Simulation summary

Pa1 Pt3 (P63/mmc, hexagonal), Zr_Pa, site fraction 1/6
functional: PBEsol
N(E) within ~0.4 eV of EF: 0.501 states/eV per atom

hexagonal Na3Bi (P63/mmc, hexagonal), (0001)-oriented surface, 5.6-Å-thick slab
functional: r2SCAN
workfunction: 3.62 eV

Au2 Ba1 Mn1 (P4/mmm, tetragonal), (110)-oriented surface, 4.9-Å-thick slab
functional: RPBE
net magnetization: 1.19 Bohr magnetons per atom

S1 Te1 W1 (P-6m2, hexagonal), neutral W_Te (site 2 of 2), calculated in a cell of 36 atoms
functional: r2SCAN
calculated maximum bandgap in the neighbourhood of the Fermi energy: 0.216 eV
calculated energy separation between the highest filled and lowest empty states: 0.000 eV

Al3 Ga1 P4 (P-43m, cubic)
functional: PBEsol+D3(BJ)
volume per atom: 20.1 Å3/atom

Fe1 Li1 P1 (P4/nmm, tetragonal), (100)-oriented surface, 7.3-Å-thick slab
functional: PBE
remark: doubtful
N(E) within ~0.2 eV of EF: 0.804 states/eV per atom

gamma-SnF2 (P41212)
functional: SevenNet-l3i5 (machine-learned potential)
volume per atom: 19.1 Å3/atom
measured: SnF2 (P212121): volume = 18.11 Å³/atom (diffraction)

Pb2 Se1 Sn1 Te2 (P-3m1, trigonal), (10-10)-oriented surface, 3.9-Å-thick slab
functional: LDA
surface energy σ: 0.63 J m-2